HSE06+BSE gives orthorhombic HfZrO4 (space group Cmmm) (+0.75% shear strain between [100] and [001]) an EB of the lowest-lying direct exciton of 0.449 eV and a n_BSE(589 nm) of 2.213. PBEsol+SOC predicts that cubic Co7Pt (space group Fm-3m) (+1% biaxial strain in the (001) plane) has a magnetic moment of 1.5 Bohr magnetons per atom. r2SCAN gives tetragonal MnCoTiSi2 (space group I-4m2) (remark: doubtful) a C44 of 74.43 GPa, an element-resolved orbital moment for the most magnetic element of 0.022 Bohr magnetons, a Poisson's ratio from the Hill-averaged bulk and shear moduli of 0.285, a longitudinal wave velocity of the polycrystalline aggregate of 6.627 km s⁻¹, a shear sound speed (polycrystalline) of 3.636 km s⁻¹ and a ΘD (elastic) of 507.3 K. HSE06 predicts that hexagonal Ba2PtNiSb2 (space group P-6m2) has a V/N of 29 Å3/atom. PBEsol predicts that monoclinic In8Ge3 (space group C2/m) (+3.6% biaxial strain in the (001) plane) (remark: doubtful) has an electronic density of states near the Fermi level (within about 0.4 eV) of 0.453 states/eV per atom and an E_strained − E_unstrained of 4.414 meV per atom. r2SCAN predicts that triclinic Bi2SO5 (space group P1) (at 5 GPa) has a me* of 0.56 m_0. HSE12s gives MoCo7 (space group P-6m2) (remark: doubtful: the cell isn't fully relaxed) an electronic density of states near the Fermi level (within about 0.2 eV) of 0.497 states/eV per atom, a degree of spin polarisation around EF of -16.29 % and a maximum spin magnetic moment on a single atom of 2.532 Bohr magnetons. r²SCAN+D3(BJ) gives monoclinic Ti5S4Se6 (space group C2/m) (C2/m order with 23% unlike pairs) an electronic density of states near the Fermi level (within about 0.4 eV) of 0.266 states/eV per atom and a total energy minus that of the C2/m configuration in which 53% of pairs are unlike of 1.945 meV per atom. HSE06 gives triclinic HgZn2Cd2STe4 (space group P1) (P1 order with 50% unlike pairs) a calculated bandgap of 1.3 eV. MACE-MPA-0 (machine-learned potential) predicts that rhombohedral GaAl6P7 (space group R3m) has a lowest Γ-point phonon frequency excluding acoustic modes (imaginary reported as negative) of 50.69 cm-1. r2SCAN predicts that rhombohedral Ir3Te2 (space group R32) (remark: doubtful) has a ρ_calc of 13.76 g/cc. rev-vdW-DF2 predicts that monoclinic Zr2Se3Te (space group C2/m) (+0.5% uniaxial strain along [010]) has a V/N of 27 Å3/atom. WC gives cubic Fe6Ga2N (space group Fm-3m) an electronic density of states near the Fermi level (within about 0.2 eV) of 0.914 states/eV per atom, a degree of spin polarisation around EF of -30.04 % and a maximum spin magnetic moment on a single atom of 1.678 Bohr magnetons. WC predicts that rhombohedral Hg2Cd3Te5 (space group R3m) has a V/N of 35 Å3/atom. MVS gives hexagonal MnNiGe (space group P63/mmc) (spins up-up-down-down) a magnetic moment of 0.0 Bohr magnetons per atom. r2SCAN predicts that rhombohedral BaNi3 (space group R-3m) (+3% biaxial strain in the (0001) plane, other dimensions held) has an electronic density of states near the Fermi level (within about 0.2 eV) of 0.917 states/eV per atom, an average vF of 2.894 10⁵ m/s, an E_strained − E_unstrained of 25.48 meV per atom and a direction-averaged in-plane stress σip (positive for tension) of 6.729 GPa. HSE06+D3 gives C26H8F4N4S2 (space group P21/c) (at 1 GPa) a V/N of 11 Å3/atom. In the lab, C26H8F4N4S2 (P21/c) at ambient pressure shows a volume of 12.05 Å³/atom (298 K, diffraction). r2SCAN gives cubic Ba2NbMoO6 (space group Fm-3m) (remark: not the ground state; doubtful) a V/N of 14 Å3/atom. r2SCAN gives tetragonal Pt3CuNiAl3 (space group I4mm) (+2% biaxial strain in the (100) plane) a cell parameter along the c axis of 14.80 Å, a ρ_calc of 11.43 g/cc, an avg. NN distance rNN of 2.531 Å, a minimum first-shell coordination distance d_min of Ni of 2.534 Å, a longest Ni bond length in the first coordination shell of 2.890 Å and a strain perpendicular to the (100) plane of -1.591 %. HSE06 predicts that monoclinic W2Ru3Ni (space group Cm) (-1.2% biaxial strain in the (100) plane) has a V/N of 14 Å3/atom. PBEsol gives tetragonal MgK2SiSe4 (space group I-42m) a harmonic mean of the directional hole effective masses of 1.242 m_0. r2SCAN predicts that monoclinic Pb2YNbO6 (space group C2/m) (+2.4% biaxial strain in the (001) plane) has an E_strained − E_unstrained of 9.841 meV per atom and a direction-averaged in-plane stress σip (positive for tension) of 4.572 GPa. PBEsol gives orthorhombic Sc5BiSe4 (space group Immm) a V/N of 21 Å3/atom. r²SCAN+rVV10 predicts that triclinic C11H24Cl6Al2Te2 (space group P-1) (remark: doubtful: it includes the strain energy of another functional's geometry) has a formation enthalpy of -0.4 eV per atom.